First-principles data

formula, space group, system, expt., theory, remark, result
monoclinic Ba3Sr3Pb2SbGe3, C2, -, -, r2SCAN+SOC, -, mean atomic volume 34.8 Å^3/atom
orthorhombic Na2SnCl4, Cmmm, with the lattice vectors of Na2SnBr4, -, SCAN+rVV10, -, harmonic mean of the directional hole effective masses 2.326 m_0
orthorhombic WRu2Pt, Amm2, "(001) biaxial strain, ε = -1%", -, mBEEF, -, density of states within about 0.2 eV of the Fermi energy 0.635 states/eV per atom; strain energy 4.950 meV/atom; avg. in-plane stress (+ = tension) -5.477 GPa
rhombohedral Ga5Al3As8, R3m, -, -, DFT-PBEsol, -, E_form -0.36 eV atom⁻¹
monoclinic CrCoFe6Pt2Ni6, Cm, -, -, HISS, -, density of states within about 0.4 eV of the Fermi energy 0.228 states/eV per atom; spin polarization near E_F -4.87 %; maximum local spin moment 3.281 μB
cubic Sr2UCdO6, Fm-3m, -, -, LDA+U, -, mean atomic volume 14.9 Å^3/atom
YScCu2Te4, P2/m, -, -, WC, doubtful: the gap is so narrow that the bands may be crossed or inverted, calculated lowest direct bandgap 0.478 eV
Cu4Ni2SiGeO10, Cm, +0.75% uniaxial strain along [001], -, DFT-HSE06, -, magnetization M 0.44 Bohr magnetons per atom
monoclinic C3H5ClN2Se, P21/c, -, -, rVV10, -, mean atomic volume 12.8 Å^3/atom
D019 WCo3, P63/mmc, +1.2% biaxial strain in the (0001) plane, -, DFT-PBEsol, -, strain perpendicular to the (0001) plane -0.707 %
hexagonal ZrRuSi, P-62m, uniaxial strain ε = +4.5% along [11-20], unstrained ZrRuSi (P-62m): volume = 15.78 Å³/atom (diffraction), DFT-r2SCAN, -, mean atomic volume 16.2 Å^3/atom
rhombohedral AgZnIn2, R-3m, "(0001) biaxial strain, ε = +2.4%", -, DFT-PBEsol, -, mean atomic volume 20.6 Å^3/atom
tetragonal Ga5P2AsSb2, I-4m2, -, -, DFT-r2SCAN, -, conduction-band effective mass 0.07 m_0
monoclinic ZrTiAs2Se2, C2/c, -, -, DFT-r2SCAN, -, E_form -1.12 eV atom⁻¹
rhombohedral Ga3AlN3P, R3m, -, -, MS2, -, calculated lowest direct bandgap 0.271 eV
hexagonal AuBiO2, P63/mmc, -, -, optB88-vdW, -, E_form -0.82 eV atom⁻¹
IF5, Cmc21, at 1 GPa, -, G0W0+BSE, -, exciton binding energy (lowest direct state) 2.561 eV; E_opt (first bright exciton) 6.119 eV; index of refraction at 589 nm (excitons included) 1.533
rhombohedral MgGa2S4, R3m, -, -, SevenNet-0 (machine-learned potential), -, bulk modulus 71 GPa
triclinic CaMg3Ti4N8, P1, -, -, PBEsol+DMFT, -, largest paramagnetic-state d-shell local moment at long times 0.052 μB; maximum short-time (τ = 0) d-shell moment 1.377 μB
triclinic SrCaSn4O10, P1, -, -, rigid-ion Morse (force field), without LO-TO splitting, highest Γ-point phonon frequency 779 cm^-1
tetragonal Co6PtPd, P4/mmm, uniaxial strain ε = +2.4% along [110], -, PBEsol+SOC, -, magnetization M 1.38 Bohr magnetons per atom
monoclinic ScZrCoSi2, C2/m, -, -, TPSS, doubtful: it includes the strain energy of another functional's geometry, E_form -0.91 eV atom⁻¹
CuAl2O4, P-42m, -, -, MS-PBEl, -, magnetization M 0.14 Bohr magnetons per atom
Pt5NiSb, P4/mmm, -, -, rSCAN, -, density of states within about 0.4 eV of the Fermi energy 0.862 states/eV per atom; maximum local spin moment 0.954 μB